According to PBEsol, MoSi2-type Cr2Al has a D(E) averaged from about 0.2 eV below to about 0.2 eV above E_F of 0.855 states/eV per atom and a Fermi velocity averaged over the Fermi surface of 2.736 10⁵ m/s.
According to HSEsol, Gd2Au2In in P4/mbm, #127 has a net spin moment of 3.0 Bohr magnetons per atom.
At the optB86b-vdW level, BaIrPb in P4/nmm, #129 (at 6 GPa) shows a V/N of 26 Å³ per atom.
At the r2SCAN+D3(BJ) level, C12H10N2Te2 in P1, #1 (at 3 GPa) shows a V/N of 10 Å³ per atom.
According to PBEsol, W3Mo2N5 in Cm (+0.5% biaxial strain in the (001) plane) has a V/N of 10 Å³ per atom.
At the HSE06 level, BiAlCl6 in R-3, #148 shows a bulk modulus K of 25 GPa.
At the PBEsol level, AgAl2S4 in P-42m, #111 (+1.5% biaxial strain in the (001) plane) shows a V/N of 22 Å³ per atom.
According to r2SCAN, PbSiP2 in I-42d, #122 has a V/N of 23 Å³ per atom.
At the GW (G0W0@PBEsol) level, Mg2AlSbN4 in Pmn21, #31 shows a calculated min. direct gap of 3.221 eV.
As measured, ZnAs2 (P21/c) has a volume of 23.29 Å³/atom (diffraction). According to PET-OMat-S (machine-learned potential), ZnAs2 in Pa-3, #205 has a V/N of 20 Å³ per atom.
At the HSE06 level, LiAlSe2 in Aem2, #39 shows a ρ of 3.423 g/cm³, an average distance from each atom to its closest neighbor of 2.379 Å, an a of 8.341 Å, a lattice parameter b of 8.060 Å and a unit-cell edge length c of 11.07 Å.
At the rev-vdW-DF2 level, Nb2MoTe6 in C2/m, #12 (-1% biaxial strain in the (100) plane) (remark: doubtful) shows a D(E) averaged from about 0.2 eV below to about 0.2 eV above E_F of 0.392 states/eV per atom.
According to SevenNet-l3i5 (machine-learned potential), YGe3 in Cmcm, #63 (-1% biaxial strain in the (100) plane) has a V/N of 21 Å³ per atom.
At the MACE-MPA-0 (machine-learned potential) level, Ir21B6Sn2 in Fm-3m, #225 shows a longitudinal sound velocity v_l (polycrystalline) of 4.714 km s⁻¹, a S-wave velocity of the polycrystalline material of 2.054 km s⁻¹ and a θ_D from the mean sound velocity of 293.2 K.
At the MN12-SX level, RaPtCl6 in R-3m, #166 (+0.75% biaxial strain in the (0001) plane) shows a photon energy at which the absorption coefficient reaches 10 μm⁻¹ of 3.961 eV, a reflectance at 589 nm of 12.24 %, a real refractive index (589 nm) of 2.076, an imaginary part of the refractive index at 589 nm of 0.000, a real refractive index (193 nm) of 1.705 and an imaginary part of the refractive index at 193 nm of 1.046.
According to PBEsol, YFeB in P4/nmm, #129 (+3% biaxial strain in the (001) plane, other dimensions held) (remark: doubtful) has a net spin moment of 0.0 Bohr magnetons per atom.